Sr2LaFe3O9 [P-3m1] / r2SCAN+U / calculated minimum direct band gap: 0.25 eV
NaAgPO4 [Pccm] / DFT-r2SCAN / calculated minimum direct band gap: 0.73 eV
Tl2Hg3Se4 [C2/c] / DFT-HSE06 / calculated minimum direct band gap: 1.91 eV [expt.: optical gap 1.57 eV (at an unstated temperature)]
BaCaP2Se6 [P21] / HSEsol / calculated minimum direct band gap: 3.18 eV / mass per unit volume: 4.49 g/cm³ / energy relative to competing phases: 9 meV/atom
MnZrW2I12 [P2/m] / r2SCAN+U+rVV10 / calculated minimum direct band gap: 1.30 eV
Sb2Te3 [C2/m] / DFT-HSE06 / calculated minimum direct band gap: 0.61 eV
Sr2B2O5 [P21] / DFT-PBE / calculated minimum direct band gap: 4.25 eV
Na3SbSe4 [P-43m] / DFT-HSE06 / calculated minimum direct band gap: 1.98 eV
BaLu2ZnO5 [Pnma] / DFT-HSE06 / calculated minimum direct band gap: 4.65 eV / mass per unit volume: 8.75 g/cm³ / energy relative to competing phases: 28 meV/atom
AcSn2Br7 [P21/m] / DFT-HSE06 / calculated minimum direct band gap: 3.44 eV
NHCl [P-1] / r2SCAN+rVV10 / calculated minimum direct band gap: 2.18 eV
Na3NCl6 [P-1] / DFT-HSE06 / calculated minimum direct band gap: 4.27 eV
K4BeP2 [R-3m] / DFT-HSE06 / calculated minimum direct band gap: 1.93 eV
KBr2F [P4/mmm] / DFT-HSE06 / calculated minimum direct band gap: 2.64 eV
KPd2Br5 [C2/c] / DFT-HSE06 / calculated minimum direct band gap: 1.75 eV
NaLuHgF6 [P-3] / PBE0 / calculated minimum direct band gap: 6.18 eV / calculated band gap with SOC: 5.96 eV / mass per unit volume: 7.69 g/cm³ / energy relative to competing phases: 2 meV/atom
perovskite BiInO3 [Pna21] / DFT-HSE06 / calculated minimum direct band gap: 4.27 eV
N2O3 [P212121] / DFT-HSE06 / calculated minimum direct band gap: 2.68 eV
Sr2HfZrO6 [C2/m] / DFT-r2SCAN / calculated minimum direct band gap: 4.44 eV
Te2Se [P1] / DFT-HSE06 / calculated minimum direct band gap: 0.33 eV
KGd(CO3)2 [C2/c] / DFT-r2SCAN / calculated minimum direct band gap: 4.41 eV
BiCdO2Br [Amm2] / DFT-HSE06 / calculated minimum direct band gap: 3.39 eV
Pb2LaF7 [P3m1] / DFT-HSE06 / calculated minimum direct band gap: 5.98 eV / mass per unit volume: 7.26 g/cm³ / energy relative to competing phases: 50 meV/atom
NaAuCO3 [Cmmm] / HSE06+D3 / calculated minimum direct band gap: 1.46 eV / mass per unit volume: 6.20 g/cm³